PBEsol run on monoclinic Ga₃AlIn₂P₄As₂ in C2 (remark: doubtful) finished: average electronic part of the relative permittivity = 11.46, orientationally averaged refractive index in the long-wavelength limit = 3.385
HSE06 run on alpha-cristobalite germania finished: computed largest energy gap near the Fermi level = 5.332 eV, computed occupied-unoccupied gap = 5.332 eV [experimental value: GeO2 (rutile, P42/mnm): band gap = 4.6 eV (single crystal, spectroscopic ellipsometry)]
LDA run on monoclinic W₃V₂N₅ in Cm finished: DOS near EF (about ±0.4 eV) = 0.509 states/eV per atom
r²SCAN run on SrCuGaSi2 in I-4m2, neutral Ga vacancy, 25-atom cell, from the pure elements finished: formation energy E_f = 0.57 eV